DFT results

* Hf₃Ti₂Co₂Pd₁₃ (P4/mmm): r2SCAN meta-GGA formation energy -0.71 eV/atom
* TiO(SO₃) (R3̄m): r²SCAN+U+rVV10 formation energy -2.02 eV/atom
* CrB-type strontium monosilicide, spin-restricted: r2SCAN meta-GGA formation energy -0.55 eV/atom; vs lab value: SrSi (Cmcm): formation enthalpy -103.4 kJ/mol, or -0.5358 eV/atom (powder, 298 K, Knudsen effusion mass spectrometry and weight loss)
* Rh₂CCl₂ (P3̄m1): r2SCAN meta-GGA formation energy -0.08 eV/atom
* K4HgCdAsP (R3m): r2SCAN meta-GGA formation energy -0.44 eV/atom
* KTl3Co8S8 (P4/mmm): r2SCAN meta-GGA formation energy -0.47 eV/atom
* Mn3CoSb5 (P63/mmc): r²SCAN+rVV10 formation energy 0.06 eV/atom
* MoFe3Al8 (P4/mmm): r2SCAN meta-GGA formation energy -0.20 eV/atom
* GaC (P3̄m1): r²SCAN+rVV10 formation energy 0.57 eV/atom
* CoSc₂VN₄ (P1̄): r2SCAN meta-GGA formation energy -1.33 eV/atom
* Co2GeO4 (I-42d): r2SCAN meta-GGA formation energy -1.41 eV/atom
* Cu₂ZrRuO₆ (C2/m): r2SCAN meta-GGA formation energy -1.47 eV/atom